Computed values

sodium yttrium sulfide (space group R-3m, rhombohedral) by r²SCAN → average volume per atom 22.7 Å^3/atom; vs measured: volume = 22.49 Å³/atom (302 K, diffraction)
Ti<sub>7</sub>Ta<sub>5</sub>Pd<sub>16</sub> (space group P4mm, tetragonal), C interstitial by r²SCAN → interstitial carbon binding energy 0.76 eV, relaxation volume of one C interstitial 7.1 Å3, ΔM<sub>tot</sub> of the cell on adding one C atom 0.86 μB
Ca2AgGaTe4 (space group I-42m) by r2SCAN+rVV10 → ρ 4.35 g/cm³, formation energy with respect to competing phases 229 meV/atom, cohesive energy per atom 3.47 eV/atom
CsRbWMo<sub>2</sub>Tc<sub>3</sub>Sb<sub>3</sub>Se<sub>3</sub> (space group P2<sub>1</sub>/m, monoclinic) by r2SCAN+rVV10 → average volume per atom 26.2 Å^3/atom
RbCd<sub>2</sub>AlTe<sub>4</sub> (space group I-42m, tetragonal) by r2SCAN+rVV10 → average volume per atom 34.4 Å^3/atom
kesterite copper zinc silicon sulfide (space group I-4, tetragonal), (110) facet, slab: large by the study of adsorption in HSE06+D4 (starting from r2SCAN's structures) → energy of adsorption of CO from the D4-corrected HSE06 hybrid functional -0.87 eV
WAl<sub>3</sub> (space group C2, monoclinic) by r²SCAN → calculated VBM–CBM gap 0.00 eV
Ti3W4C7 (space group R-3m) by r²SCAN → K<sub>0</sub> 342 GPa